Calculated properties

With r²SCAN, we obtain for Na3MoN3 (No. 36) a net magnetic moment of 0.00 μB per atom.
With r2SCAN+rVV10, we obtain for AgCu2AsO4 (Cc) a net magnetic moment of 0.00 μB per atom.
With r2SCAN+rVV10, we obtain for AlNbMoO7 (No. 12) a net magnetic moment of 0.00 μB per atom.
Calculations on BaIn2Ge2As2 (No. 166) with r2SCAN+rVV10 yield a formation energy of -0.54 eV per atom.
With the RPA on formation and cohesion (on r2SCAN's orbitals), we obtain for TaV2In (Fm-3m) (remark: from fcc In) a formation energy by the RPA of 0.11 eV per atom.
With r2SCAN+rVV10, we obtain for CuInGe2P4 (No. 82) a net magnetic moment of 0.00 μB per atom.
With r2SCAN+rVV10, we obtain for LaBiZnO4 (No. 113) a net magnetic moment of 0.00 μB per atom.
Calculations on TaVWCrAgAl (No. 99) with r²SCAN yield a net magnetic moment of 0.00 μB per atom.
Calculations on Cu2HfO3 (C2/c) with r²SCAN yield a volume of 13.0 Å³ per atom.
With r²SCAN, we obtain for Fe3Co2Ni (No. 123) a bulk modulus of 194 GPa.
Calculations on Sr6Ge (No. 189) with r²SCAN yield a density of 3.02 g/cm³, a cohesive energy of 2.20 eV/atom and a states at Fermi level of 0.52 per eV per atom.
Calculations on InTaN (No. 147) with r²SCAN yield a formation energy of -0.77 eV per atom.
Experimentally, FeRh (Pm-3m) has an ordered moment of 3.3 μB (CsCl type, for Fe, antiferromagnetic state, low temperature, near-equiatomic) and a saturation moment per atom of 1.85 μB (CsCl-type, polycrystal, 52.0 at.% Rh; high-temperature ferromagnetic phase, extrapolated to 0 K, magnetization). Calculations on B2 FeRh (No. 221) with r²SCAN yield a largest atomic moment of 3.43 μB, a magnetisation of 1.92 T, a size of the spin polarisation at Fermi level of 82 % and a lead of parallel spins over the best other order of 56 meV per magnetic atom.
Calculations on TiIn2C (No. 139) with r²SCAN yield a density of 6.42 g/cm³, an energy above competing phases of 150 meV/atom, a cohesive energy of 4.61 eV/atom and a states at Fermi level of 0.30 per eV per atom.
With r²SCAN, we obtain for NiOs2O6 (No. 136) a volume of 10.4 Å³ per atom.
Calculations on ZnNiFeScO5 (No. 156) with r2SCAN+U yield a net magnetic moment of 0.00 μB per atom.
With r²SCAN, we obtain for ZrTiMn3Si (No. 186) a bulk modulus of 101 GPa.
When Mg3CdTe4 (alloy, F-43m) is measured, the band gap is 2.8 eV (film). Calculations on Mg3CdTe4 (P-43m) with GW (G0W0@HSE06) yield a computed band gap of 3.48 eV.
With r2SCAN+rVV10, we obtain for CoGe2Se6 (No. 12) a volume of 23.9 Å³ per atom.
With r²SCAN, we obtain for LiAgFeNbO5 (No. 5) a density of 5.21 g/cm³, an energy above competing phases of 56 meV/atom and a cohesive energy of 5.30 eV/atom.
Calculations on Rb2NiSe3 (No. 2) with r²SCAN yield a volume of 29.9 Å³ per atom.
Calculations on NbSb (P63/mmc) with the learned potential PET-MAD, at its own relaxed structure and not DFT's yield a volume in a learned potential, at its own relaxed structure of 23.12 Å³ per atom, a formation energy in a learned potential, at its own relaxed structures of -0.072 eV per atom and an energy above rivals in a learned potential, at its own relaxed structures of 266 meV per atom.
Calculations on YIn3O6 (No. 14) with r²SCAN yield a density of 6.75 g/cm³ and a cohesive energy of 5.15 eV/atom.
Experiment gives FePO4 (phase not stated) a density of 3.04 g/cm³. Calculations on FePO4 (No. 5) with r2SCAN+U yield a density of 3.42 g/cm³.